ZIS, nanosheet, -3% uniaxial strain along a shortest lattice vector by LDA (remark: doubtful) => WF 6.65 eV
HfNBr [Pmmn], at 6 GPa by PBE+D3(BJ) => lowest optical phonon frequency at Γ (imaginary shown as negative) 51.19 1/cm, mean high-frequency relative permittivity 6.088
RbAgO [I4/mmm, #139], -1% biaxial strain in the (100) plane by GLLB-SC (remark: doubtful) => hole eff. mass (directional harmonic avg.) 3.663 m₀
InGaN2 [Cm] by SevenNet-l3i5 (machine-learned potential) => average volume per atom 13.8 Å^3/atom
YbScSi2 [Amm2, #38] by GGA-PBE => bulk modulus K 74 GPa
LiRh2Sn [Fm-3m, #225] by RPBE => DOS near E_F (about ±0.2 eV) 0.336 states/eV per atom, mean Fermi velocity ⟨v_F⟩ 6.739 10⁵ m/s
ordered In0.5Sc0.5N [Pna2_1, #33], +2.4% uniaxial strain along [100] by GGA-PBEsol => total energy per atom referenced to zero strain 3.002 meV per atom, stress along the uniaxial loading direction (positive for tension) 2.765 GPa
ordered Y3Sc0.5Ga0.5N4 [C2/m, #12] by SevenNet-l3i5 (machine-learned potential) => heat of formation -1.49 eV/atom
ScNbH2 [Pmmm, #47], +2.4% uniaxial strain along [100], other dimensions held by GGA-PBE (remark: doubtful) => mean Fermi velocity ⟨v_F⟩ 3.043 10⁵ m/s
rubidium bromide [Pm-3m, #221], +2.25% shear strain between [001] and [110] by LDA => mean nearest-neighbor separation 3.397 Å, minimum first-shell distance around Br 3.397 Å, largest Br–ligand distance in the first coordination shell 3.470 Å
AgYOS [Pmm2, #25] by GGA-PBE => calculated min. direct gap 1.159 eV
B1 lithium hydride, -1.6% uniaxial strain along [111] by GGA-PBEsol => low-frequency dielectric constant 13.7; vs lab value: unstrained LiH (Fm-3m): static permittivity 12.9 (298 K, 7Li isotope)
ZrSiO4 [F-43m] by optB88-vdW => heat of formation -3.07 eV/atom; vs lab value: ZrSiO4 (zircon, I41/amd): formation enthalpy -2023.8 kJ/mol (298 K)
Pb2ZrTiO6 [P4/mmm] by AM05 (remark: without LO-TO splitting) => highest phonon wavenumber at q = 0 (without LO–TO splitting) 735 1/cm
cassiterite (stannic oxide), +1% biaxial strain in the (001) plane by PBE+D3(BJ) => calculated band gap E_g 0.36 eV; vs lab value: unstrained SnO2 (rutile, P42/mnm): band gap 3.59 eV (direct forbidden)
α-PbO2 [Pbcn], -1% biaxial strain in the (100) plane by PET-OMAD-S+D3(BJ) (machine-learned potential) => average volume per atom 13.3 Å^3/atom; vs lab value: unstrained PbO2 (Pbcn): volume 13.49 Å³/atom (diffraction)